DFT results

Task: estimate the PBE0@PBE result for NbK₃O₈ (space group I-42m) ((100) biaxial strain, ε = +1.2%).
Answer: theoretical direct band gap 6.027 eV

Q: What does GGA-PBE give for Si₅C₃ (space group P-43m)?
A: The formation enthalpy is 0.17 eV per atom.

Q: What does GGA-PBEsol give for GeSi₆C (space group Pm) (uniaxial strain ∥ [010]: +2.4%)?
A: The unit-cell parameter a is 6.038 Å, the b lattice parameter is 3.711 Å, the unit cell dimension c is 6.336 Å, the crystal density is 2.962 g/cm³, the average nearest-neighbor distance is 2.153 Å and the shortest C–X distance (X in the first shell) is 1.931 Å.

Task: estimate the SCAN result for Pb₂MnHfSi₂ (space group C2/m).
Answer: D(E) averaged from about 0.2 eV below to about 0.2 eV above EF 0.500 states/eV per atom, spin polarization P close to the Fermi level -24.22 % and max. atomic spin moment ms 4.003 Bohr magnetons

Q: What does SevenNet-0 (machine-learned potential) give for Ag₅Pt₃ (space group Pm) (remark: without LO-TO splitting)?
A: The maximum zone-center phonon frequency (no LO-TO splitting) is 169 cm⁻¹.

Q: What does PET-OMat-S+D3(BJ) (machine-learned potential) give for a 2D sheet of PtZrS₂Se₂ (uniaxially strained in-plane by +0.75%, normal to a shortest lattice vector)?
A: The energy difference ΔE with respect to the unstrained lattice is 0.237 meV/atom and the uniaxial stress (tension positive) is 0.322 N/m.

Task: estimate the PBE+U result for Zn₂Cu₅Gd₂ (space group R-3m).
Answer: magnetization M 1.67 Bohr magnetons per atom

Task: estimate the r²SCAN result for TiWS₂Te₂ (space group P-6m2) (remark: doubtful: it includes the strain energy of another functional's geometry).
Answer: formation enthalpy -0.67 eV per atom

Task: estimate the GGA-PBE result for Pd2BiAs (space group P-6m2).
Answer: elastic Debye temperature θD 143.8 K

Q: What does MACE-MPA-0 (machine-learned potential) give for ordered Ga₀.₂₅Al₀.₇₅Te (space group I-42m) (remark: without LO-TO splitting)?
A: The maximum zone-center phonon frequency (no LO-TO splitting) is 293 cm⁻¹.

Task: estimate the GGA-PBEsol result for PtZrSi₂ (space group Pmn2₁) ((001) biaxial strain, ε = +2.4%).
Answer: unit-cell parameter a 4.163 Å, b lattice parameter 5.886 Å, unit cell dimension c 5.186 Å, crystal density 8.951 g/cm³, average nearest-neighbor distance 2.600 Å and shortest Si–X distance (X in the first shell) 2.561 Å

Task: estimate the GGA-PBEsol result for Ca2TiSnO6 (space group P4/mmm) (at 3 GPa) (remark: doubtful).
Answer: orientationally averaged effective hole mass (harmonic average) 1.139 m_0

Q: What does PBE+D3(BJ) give for InAgBr₂I₂ (space group P2/m)?
A: The average distance from the Ag site to its 6 nearest neighbors is 2.917 Å.

Task: estimate the r2SCAN+D3(BJ) result for a 2D sheet of Sb₂SSeI₂ (-3% in-plane biaxial strain).
Answer: effective mass of electrons 0.57 m_0

Task: estimate the GGA-PBEsol result for Al₂Ga₂InYSb₆ (space group Cm).
Answer: crystal density 4.941 g/cm³, average nearest-neighbor distance 2.690 Å, unit-cell parameter a 16.66 Å, b lattice parameter 4.444 Å, unit cell dimension c 10.73 Å and lattice angle β of the conventional cell 107.4 degrees

Task: estimate the GGA-PBE result for Ni₇Hf₄Ge₆ (space group Im-3m).
Answer: magnetization M 0.00 Bohr magnetons per atom

Q: What does LDA give for ScSbSe₂Te (space group R3m) (+2.25% [1-100] uniaxial strain, lateral dimensions fixed)?
A: The theoretical direct band gap is 0.635 eV.

Q: What does HSE06@PBE give for ZnHgCd₂S₄ (space group P3m1) ((0001) biaxial strain, ε = +1.6%)?
A: The theoretical direct band gap is 1.582 eV.

Q: What does r²SCAN give for a 2D sheet of TiBr₃ (uniaxially strained by +0.75% along a shortest lattice vector)?
A: The IP is 5.20 eV.

Q: What does GLLB-SC give for GaLiCs₂H₄F₂ (space group C2/m) (uniaxial strain ∥ [001]: -1%) (remark: doubtful)?
A: The orientationally averaged effective hole mass (harmonic average) is 1.339 m_0.

Task: estimate the GFN1-xTB (tight binding) result for ordered NiGe₀.₂₅Si₀.₇₅ (space group Pm) (remark: doubtful: it relaxed to a cell whose proportions differ from the given one's by over 8%; without LO-TO splitting).
Answer: maximum zone-center phonon frequency (no LO-TO splitting) 296 cm⁻¹

In the lab, unstrained BN (F-43m) shows a volume of 5.91 Å³/atom (diffraction).
Q: What does GGA-PBE give for wurtzite BN ((0001) biaxial strain, ε = -1.2%)?
A: The mean atomic volume is 5.8 A^3/atom.

Task: estimate the GGA-PBEsol result for TaSbSe₅ (space group I4mm).
Answer: formation enthalpy 0.09 eV per atom

Task: estimate the HSE06@PBE result for Zn₂CaO₃ (space group P3m1).
Answer: theoretical direct band gap 2.541 eV

Q: What does LAK give for W₃Ta₂ (space group Fmmm)?
A: The D(E) averaged from about 0.2 eV below to about 0.2 eV above EF is 0.589 states/eV per atom.

Task: estimate the LDA result for AlPbS₂F (space group P4/mmm).
Answer: mean atomic volume 16.7 A^3/atom

Task: estimate the r²SCAN result for Cd3MgZn2O6 (space group P31m) (-0.5% uniaxial strain along [11-20]).
Answer: energy difference ΔE with respect to the unstrained lattice 0.089 meV/atom and applied uniaxial stress (σ > 0 for tension) -0.391 GPa

Task: estimate the SevenNet-l3i5 (machine-learned potential) result for AlGaY₂N₄ (space group P3m1).
Answer: bulk modulus K 131 GPa

Task: estimate the GW (G₀W₀@PBEsol) result for B₆N₅P (space group R3) ((0001) biaxial strain, ε = -1.2%).
Answer: theoretical band gap 4.71 eV

Task: estimate the r²SCAN result for SnSiO4 (space group P21/c).
Answer: theoretical direct band gap 2.805 eV

Task: estimate the r²SCAN result for Mn2Co3Ni3 (space group Pmm2).
Answer: magnetization M 1.71 Bohr magnetons per atom

Task: estimate the GGA-PBEsol result for a 2D sheet of GaIn₅Se₆.
Answer: unit-cell parameter a 6.848 Å, average nearest-neighbor distance 2.577 Å and height difference Δz between the highest and lowest atoms 5.244 Å